Calculated properties

formula, symmetry, case, theory, remark, result, observed
GeSi₇, "Amm2, orthorhombic", uniaxial [001] strain of +0.5%, CHGNet 0.3.0 (machine-learned potential), without LO-TO splitting, highest zone-center phonon frequency 397 cm-1, -
CdZnSe₂ (cadmium zinc selenide), "R3m, rhombohedral", at the lattice parameters of CdZnS₂, PBE0@PBE, -, computed band gap 2.70 eV, "unstrained CdZnSe2 (alloy, F-43m): band gap 2.1 eV (experimental value quoted from Adachi's 2009 compilation)"
Mn-Fe-Ni compound MnFeNi₆, "P4/mmm, tetragonal", -, BLYP, -, density of states within about 0.4 eV of the Fermi level 0.842 states/eV per atom; spin polarisation near the Fermi level -22.74 %; largest spin moment on one atom 3.074 μB, -
ZrSi3O8, Fmm2, -, HSE06@PBE, -, computed smallest direct gap 6.554 eV, -